{"formula": "titanium tantalum niobium nitride (TiTaNb5N7)", "sg": "Cm", "xc": "PBEsol", "cell parameter a [angstrom]": 13.38, "cell length b [angstrom]": 3.060, "unit-cell parameter c [angstrom]": 7.629, "theoretical density [g/cm^3]": 9.079, "average distance from each atom to its closest neighbor [angstrom]": 2.146, "lattice parameter β (conventional cell) [°]": 112.0}
{"formula": "barium titanium lead oxide (Ba2TiPbO6)", "sg": "P4/mmm", "case": "at p = 15 GPa", "xc": "RPBE", "theoretical Eg (direct) [eV]": 0.872}
{"formula": "cubic perovskite SrTiO3", "case": "(001) in-plane biaxial strain of +1.5%, no out-of-plane cell relaxation", "xc": "r²SCAN", "average electron effective mass [m0]": 0.63, "observed": "SrTiO3 (Pm-3m): electron mass = 1.5 mₑ (a cyclotron mass, at a low temperature, by quantum oscillations, on electron-doped single crystals)"}
{"formula": "Ba2HfZrO6", "sg": "P4/mmm", "xc": "HSE06@PBE", "theoretical Eg [eV]": 5.1}
{"formula": "LaOI", "sg": "P4/nmm", "xc": "vdW-DF2", "ΔHf [eV/atom]": -3.2}
{"formula": "Fe", "sg": "I4/mmm", "case": "biaxially strained by +2% in the (001) plane", "xc": "vdW-DF-C09", "density of states within about 0.4 eV of the Fermi energy [states/eV per atom]": 1.435, "max. atomic spin moment ms [μ_B]": 1.434, "observed": "unstrained Fe (γ (fcc)): ordered moment = 0.7 μB (for Fe, precipitates in fcc copper, 1.5-4.6 K, neutron diffraction)"}
{"formula": "ordered Hf0.5Zr0.5N", "sg": "P-6m2", "case": "biaxially strained by +2.4% in the (0001) plane", "xc": "LDA", "density of states within about 0.2 eV of the Fermi energy [states/eV per atom]": 0.253, "strain energy Es [meV per atom]": 25.45, "⟨σ∥⟩ (tension positive) [GPa]": 14.55}
{"formula": "TiSiO4", "sg": "P2", "xc": "rigid-ion Morse (force field)", "remark": "without LO-TO splitting", "highest-frequency Γ mode without LO–TO splitting [cm⁻¹]": 1028}
{"formula": "aluminum nitride (AlN)", "xc": "revPBE+D3(BJ)", "hole effective mass mh* harmonically averaged over directions [m0]": 0.636}
{"formula": "ε-InSe", "xc": "SevenNet-0+D3(BJ) (machine-learned potential)", "remark": "without LO-TO splitting", "highest-frequency Γ mode without LO–TO splitting [cm⁻¹]": 235, "observed": "highest zone-centre phonon = 226 cm⁻¹ (Raman scattering)"}
{"formula": "Al3GaPAs3", "sg": "Pmm2", "xc": "PBEsol", "V/N [Å3/atom]": 22}
{"formula": "CdHg3Se2Te2", "sg": "Pm", "case": "-2.4% biaxial strain in the (001) plane", "xc": "PBEsol", "theoretical Eg [eV]": 0.0}
{"formula": "ordered Sr0.5Ca0.5O", "sg": "P-6m2", "xc": "PBEsol", "average electron effective mass [m0]": 0.74}
{"formula": "HfZr2SiO8", "sg": "I-4", "case": "at 20 GPa", "xc": "WC", "average electron effective mass [m0]": 1.28}
{"formula": "AlGa3As2Sb2", "sg": "P1", "case": "P1 configuration, 46% heteroatomic pairs", "xc": "revPBE", "remark": "doubtful: it includes the strain energy of another functional's geometry", "E − E(Cm ordering) [meV per atom]": -6.320}
{"formula": "iron titanium manganese oxide (Fe4TiMnO8)", "sg": "Imm2", "xc": "PBE+U", "cell parameter a [angstrom]": 6.057, "cell length b [angstrom]": 6.098, "unit-cell parameter c [angstrom]": 8.739}